Calculated properties

PET-MAD-S 1.6 (machine-learned potential) predicts that SrCaF4 (P4/mmm) has an atomic volume of 14.8 A^3/atom.
optB88-vdW gives ordered MoSe₀.₅Te₁.₅ (P3m1, #156) an atomic volume of 25.4 A^3/atom.
r²SCAN+D4 gives simple cubic Bi an atomic volume of 34.1 A^3/atom. Measurements on Bi (R-3m) find a volume of 34.99 Å³/atom (4 K, diffraction).
PBE gives BaTiInSi₂ (Cmmm, #65) an atomic volume of 23.5 A^3/atom.
PBEsol gives ordered Ta₁.₅Nb₀.₅O₅ (Pm, #6) an atomic volume of 13.8 A^3/atom.
PBEsol gives Na₂SO₄-V (+1.5% (001) biaxial strain) an atomic volume of 13.0 A^3/atom. Experiment gives unstrained Na2SO4 (Fddd) a volume of 12.67 Å³/atom (diffraction).
PBE+U gives EuIr₃Ga₂ (P6/mmm, #191) an atomic volume of 18.0 A^3/atom.
MACE-MPA-0 (machine-learned potential) predicts that Ga₂NP (P4̄m2, #115) has an atomic volume of 16.1 A^3/atom.
MACE-MPA-0 (machine-learned potential) gives Mn₂Co₃Pt₃ (P4̄m2, #115) an atomic volume of 13.5 A^3/atom.
LDA gives FeAs (F-43m) an atomic volume of 16.8 A^3/atom. In the lab, FeAs (Pnma) shows a volume of 13.81 Å³/atom (diffraction).
PET-OMat-S (machine-learned potential) predicts that ordered MgS₀.₂₅Se₀.₂₅Te₀.₅ (Cm, #8) has an atomic volume of 29.5 A^3/atom.
LDA predicts that YAlO₃ (R3̄c, #167) has an atomic volume of 9.8 A^3/atom. Experimentally, YAlO3 (P63/mmc) has a volume of 12.34 Å³/atom (diffraction).
PBEsol predicts that alpha-cristobalite GeO2 (P41212) (-1.2% biaxial strain in the (001) plane) has an atomic volume of 14.6 A^3/atom. In the lab, unstrained GeO2 (P42/mnm) shows a volume of 9.26 Å³/atom (diffraction).
PBEsol gives ordered Li₀.₅Na₀.₅O (P4/mmm, #123) an atomic volume of 10.9 A^3/atom.
CHGNet 0.3.0 (machine-learned potential) predicts that B2 TiRu (Pm-3m) has an atomic volume of 14.7 A^3/atom. In experiments on it, the volume is 14.47 Å³/atom (diffraction).
PBE gives ordered Ta₁.₅Nb₁.₅CN₂ (Pm, #6) an atomic volume of 11.8 A^3/atom.
PBE+D3(BJ) gives Zn3SSeTe (P3m1) an atomic volume of 23.2 A^3/atom.
PET-MAD-S 1.6 (machine-learned potential) predicts that Ta₂N₂PCl (Pc, #7) (-1% (010) biaxial strain) has an atomic volume of 14.1 A^3/atom.
PW91 predicts that Ba₂PbHfO₆ (Fm3̄m, #225) has an atomic volume of 15.7 A^3/atom.
PET-OMat-S (machine-learned potential) predicts that Ge₂SnN₄ (Pm, #6) has an atomic volume of 14.0 A^3/atom.
PBE+D3(BJ) predicts that gamma-GaSe (-1.6% (0001) biaxial strain) has an atomic volume of 24.0 A^3/atom. In the lab, unstrained GaSe (P63/mmc) shows a volume of 24.24 Å³/atom (diffraction).
vdW-DF2 gives Cs-I an atomic volume of 85.1 A^3/atom. Experiment gives it a volume of 110.45 Å³/atom (5 K, diffraction).
PET-OMAD-S (machine-learned potential) predicts that cubic CdF₂ (pressure: 8 GPa) has an atomic volume of 12.2 A^3/atom. Experimentally, CdF2 (Fm-3m) at ambient pressure has a volume of 13.03 Å³/atom (diffraction).
r2SCAN gives ordered Hf₀.₅Zr₀.₂₅Ti₀.₂₅O₂ (P4̄2m, #111) (-2.4% (001) biaxial strain) an atomic volume of 10.4 A^3/atom.
PBE gives MnFePt₂Ni₄ (C2/m, #12) (+2.25% strain applied along the [001] axis) an atomic volume of 12.8 A^3/atom.
PBE predicts that ScIn₄AlN₆ (Cm, #8) (+1% strain applied along the [100] axis) has an atomic volume of 14.9 A^3/atom.
PBE gives SrYCo₁₄Ni₃ (R3m, #160) an atomic volume of 12.9 A^3/atom.
PBEsol gives YSc₃InN₅ (Cm, #8) (-0.5% (010) biaxial strain) an atomic volume of 12.0 A^3/atom.
PBE predicts that RuTi₂ (Fm3̄m, #225) has an atomic volume of 18.1 A^3/atom.
PBEsol predicts that Pb₂CuO₂Br (R3̄m, #166) has an atomic volume of 21.9 A^3/atom.
GFN1-xTB (tight binding) gives rock-salt SiC (Fm-3m) (+1% biaxial strain in the (001) plane) an atomic volume of 9.4 A^3/atom. In the lab, unstrained SiC (R3m) shows a volume of 10.33 Å³/atom (diffraction).
SevenNet-l3i5+D3(BJ) (machine-learned potential) predicts that monoclinic ZrO₂ (P2₁/c, #14) has an atomic volume of 12.0 A^3/atom. In the lab, ZrO2 (P21/c) shows a volume of 11.72 Å³/atom (diffraction).